With r2SCAN+D3(BJ), we obtain for C6H8B2O4 [P-1] (-1.2% biaxial strain in the (010) plane) (remark: doubtful) a hole effective mass m_h* harmonically averaged over directions of 1.519 m0.
In the lab, Ca2SiO4 (P21/c) shows a volume of 12.36 Å³/atom (diffraction). Calculations on K2NiF4-type Ca2SiO4 with DFT (LDA) yield a volume per atom of 10.3 Å³/atom.
Calculations on Co3Ni [P-6m2, no. 187] (under 8 GPa) with DFT-PBEsol yield a total magnetic moment per atom of 1.34 μ_B/atom.
Calculations on La4PdO8 [Cmmm, no. 65] with PET-OMAD-S (machine-learned potential) yield a volume per atom of 14.6 Å³/atom.
With r2SCAN-L, we obtain for Ta3Cr3Ge2 [R32, no. 155] (remark: doubtful: it includes the strain energy of another functional's geometry) a ΔH_f of -0.06 eV/atom.
With HISS, we obtain for C2N2S2Se [Pnma, no. 62] (under biaxial strain of +2.4% in the (001) plane) an electron band mass of 0.80 m0.
With DFT-PBEsol, we obtain for YAu3O6 [C2/m, no. 12] (remark: without LO-TO splitting) a maximum zone-center phonon frequency (no LO-TO splitting) of 710 cm-1.
Calculations on KNa2AsO4 [I-42m, no. 121] with DFT-HSE06 (remark: doubtful) yield a hole effective mass m_h* harmonically averaged over directions of 4.670 m0.